- Ti3Mo2Cu (space group P4/mmm): EAM (force field) Hill-averaged shear modulus GH 67.28 GPa, polycrystalline Young's modulus (Hill) 175.0 GPa, elastic modulus C11 216.7 GPa, elastic modulus C12 115.4 GPa, elastic modulus C13 116.2 GPa, elastic modulus C33 189.9 GPa
- ZnCdHfO4 (space group Amm2): r²SCAN calculated density 7.748 g cm⁻³, avg. NN distance rNN 2.022 Å, lattice parameter a 3.259 Å, cell parameter along the b axis 5.757 Å, cell length c 9.601 Å, average distance between Zn and its 4 nearest neighbours 2.038 Å
- MgInAl (space group Imma, No. 74): HSE06 computed band gap Eg 0.0 eV
- MgO (space group Pm-3m, No. 221): PBEsol mean atomic volume 9 A^3/atom; vs measured: MgO (Fm-3m): volume = 9.28 Å³/atom (77 K, diffraction)
- K3Pr2YS6 (space group C2/m, No. 12): PBEsol average distance between Pr and its 6 nearest neighbours 2.809 Å, average distance between Y and its 6 nearest neighbours 2.751 Å
- Ba4Te3O (space group Pm-3m, No. 221): HSE06 reciprocal of the direction-averaged inverse hole effective mass 1.268 m_0
- Mg3VO4 (space group P2/c, No. 13), -3.6% biaxial strain in the (100) plane, other dimensions held: HSE06 wavenumber of the lowest-lying optical phonon at the Brillouin zone centre (negative if imaginary) 227.5 cm-1
- La5Au (space group P4/mmm, No. 123): SevenNet-l3i5 (machine-learned potential) mean atomic volume 34 A^3/atom